DFT results

r²SCAN run on monoclinic Ca2NbMoO6 (space group P2_1/c) finished: atomic volume = 12.1 Å^3/atom
r²SCAN run on triclinic Ag5Ge2Cl9 (space group P-1) finished: total magnetic moment per atom = 0.00 Bohr magnetons per atom
r²SCAN run on hexagonal KBaBi (space group P-62m) finished: crystallographic density Dx = 4.97 g/cm³, decomposition energy (negative if stable) = 52 meV per atom, cohesive energy per atom = 2.60 eV atom⁻¹
r²SCAN run on BiMnO3 (space group C2/c) finished: total magnetic moment per atom = 0.80 Bohr magnetons per atom; vs experiment: saturation moment per atom 0.72 μB (monoclinic distorted perovskite, ceramic, 5 K, magnetometry)